Computed values

When a sheet of NiO8Cl2 (-0.5% biaxial strain in its plane) is calculated with PBEsol+U, the theoretical energy band gap is 3.60 eV.
We ran DFT-PBE on ZrOSe (space group F$\bar{4}$3m) and found that its theoretical energy band gap is 0.92 eV.
We ran GW (G₀W₀@LDA) on ZrHfO$_{4}$ (space group P$\bar{4}$m2) ((001) biaxial strain, ε = -1.6%) and found that its theoretical energy band gap is 6.19 eV.
When Pd4AuAgSn4 (space group Pm) (+3% shear strain between [100] and [010]) is calculated with DFT (LDA), the theoretical energy band gap is 0.00 eV.
We ran DFT-r2SCAN on SnHfC$_{2}$O$_{8}$ (space group I$\bar{4}$m2) (at p = 1.5 GPa) and found that its theoretical energy band gap is 3.97 eV.
We ran DFT-HSE06 on Zn$_{2}$Hg$_{2}$S$_{3}$Se (space group Pm) and found that its theoretical energy band gap is 0.98 eV.
We ran HSE06@PBE on Zn$_{2}$SSe (space group P3m1) ((0001) biaxial strain, ε$_{∥}$ = -3.6%, ε$_{⊥}$ = 0) and found that its theoretical energy band gap is 2.80 eV.
We ran DFT-r2SCAN on Pb$_{2}$SeTe (space group R3m) and found that its theoretical energy band gap is 0.90 eV. Experimentally, PbSe0.5Te0.5 (alloy, Fm-3m) has a band gap of 0.3 eV (300 K, optical gap).
We ran PBE0 on BaCaZr₂O₆ (space group #65) and found that its theoretical energy band gap is 5.39 eV.
When InYN$_{2}$ (space group P4/nmm) is calculated with DFT-r2SCAN, the theoretical energy band gap is 1.09 eV.
We ran r²SCANh on Li$_{2}$ClF (space group P4/mmm) and found that its theoretical energy band gap is 8.11 eV.
When Mg₂AsBr (space group R-3m) (biaxial ε_∥ = -0.5%, (10-10) plane) is calculated with DFT-PBE, the theoretical energy band gap is 0.66 eV.
When NbInO$_{4}$ (space group Cmmm) is calculated with HSEsol, the theoretical energy band gap is 3.50 eV.
We ran DFT (LDA) on GaInCu$_{2}$O$_{4}$ (space group P$\bar{3}$m1) and found that its theoretical energy band gap is 0.44 eV.
We ran DFT-PBEsol on Pt$_{2}$CsSe$_{3}$ (space group R$\bar{3}$m) (in the CsPt$_{2}$S$_{3}$ lattice) and found that its theoretical energy band gap is 0.82 eV.
We ran DFT-PBEsol on HfNb$_{2}$CN$_{2}$ (space group I4/mmm) and found that its theoretical energy band gap is 0.00 eV.
When Mo$_{4}$Se$_{3}$Te$_{5}$ (space group Pm) ((001) biaxial strain, ε = -1%) is calculated with HSE06@PBE, the theoretical energy band gap is 1.15 eV.
When wurtzite AlN (+2.4% [11$\bar{2}$0] uniaxial strain, lateral dimensions fixed) is calculated with HSE06@PBE, the theoretical energy band gap is 5.24 eV. Experimentally, unstrained AlN (adamantine, P63mc) has a band gap of 6.2 eV (300 K).
We ran PW91 on Mn2Ni2N (space group Cmmm) (at 12 GPa) and found that its theoretical energy band gap is 0.00 eV.
We ran DFT-HSE06 on Al$_{2}$PSb (space group R3m) ((10$\bar{1}$0) biaxial strain, ε = -1%) and found that its theoretical energy band gap is 1.05 eV.
We ran PBEsol0 on tetragonal perovskite TiPbO$_{3}$ and found that its theoretical energy band gap is 3.63 eV.
When Zn$_{2}$CdMgO$_{4}$ (space group Pmm2) ((100) biaxial strain, ε = -2%) is calculated with HSE06@PBE, the theoretical energy band gap is 2.48 eV.
We ran DFT (LDA) on Al3B5N8 (space group Pmm2) and found that its theoretical energy band gap is 2.57 eV.
We ran rev-vdW-DF2 on WTaSe3Te (space group P3m1) (-1.2% biaxial strain in the (0001) plane) and found that its theoretical energy band gap is 0.00 eV.